LaPd₂Au₄ (space group I4/mmm) was studied in r²SCAN+SOC, where its formation energy from the elements equals -0.6 eV atom⁻¹.
Nb₈AsP₇ (space group Cmm2) ((010) in-plane biaxial strain of -0.8%) was studied in GGA-PBEsol, where its calculated bandgap equals 0.0 eV.
Within vdW-DF2, Ag₂GeTe₂S (space group Cmc2₁) is found to have a formation energy referenced to the Cmc21 phases of Ag₂GeS₃ and Ag₂GeTe₃ of 24.39 meV atom⁻¹.
Within HSE06 hybrid DFT, V₃Ge₂Sn (space group Imm2) (remark: doubtful) is found to have a net magnetic moment μ of 0.7 μB per atom.
Sc₂GeS₄ (space group C2/m) was studied in GGA-PBEsol (remark: without LO-TO splitting), where its highest Γ-point phonon frequency equals 332 cm-1.
La₄As (space group Pm3̄m) was studied in GGA-PBEsol, where its K_0 equals 42 GPa.
Within WC, CsRbTeSe (space group P3m1) is found to have a formation energy from the elements of -0.9 eV atom⁻¹.
LaYIr₂B₂N₂ (space group P4mm) was studied in GGA-PBEsol, where its atomic volume equals 13 Å^3/atom.
Within optPBE-vdW, NaZn2AlTe4 (space group I-42m) is found to have an atomic volume of 32 Å^3/atom.
HfCuZn₄ (space group P6/mmm) was studied in HSE06 hybrid DFT (remark: doubtful: it includes the strain energy of another functional's geometry), where its formation energy from the elements equals -0.1 eV atom⁻¹.
Measurements on Mg2NF (I41/amd) find a volume of 11.00 Å³/atom (diffraction). Mg2NF (space group R-3m) was studied in PET-MAD-S 1.6 (machine-learned potential), where its atomic volume equals 11 Å^3/atom.
Within GGA-PBEsol, Sc₂GaAlN₄ (space group P4/mmm) (at 1.5 GPa) is found to have a calculated bandgap of 0.4 eV.
Within HSE06 hybrid DFT, SrPt₂Hg₃ (space group P6/mmm) (applied [0001]–[112̄0] shear of +3.38%) is found to have a wavenumber of the lowest-lying optical phonon at the Brillouin zone centre (negative if imaginary) of 28.40 cm-1.
AlBiSe (space group P21/m) (-2.4% uniaxial strain along [010]) was studied in r²SCAN+D3(BJ), where its unit cell dimension a equals 6.308 Å, its length of lattice vector b equals 3.884 Å, its c-axis length equals 7.538 Å, its calculated density equals 5.898 g/cm^3, its mean nearest-neighbour distance equals 2.544 Å and its minimum first-shell coordination distance d_min of Se equals 2.456 Å.
Ga₂Al₂P₃As (space group Fmm2) was studied in r²SCAN+D4, where its orientationally averaged electronic relative permittivity ε_r,∞ equals 8.675 and its mean long-wavelength refractive index equals 2.945.
Within GGA-PBEsol, Ca2ZnNSb (space group P4/mmm) is found to have a N(E) within ~0.2 eV of E_F of 0.103 states/eV per atom, a G_H of 48.76 GPa, a polycrystalline Young's modulus (Hill) of 118.8 GPa, an elastic modulus C11 of 128.7 GPa, an elastic modulus C12 of 17.01 GPa and an elastic modulus C13 of 53.69 GPa.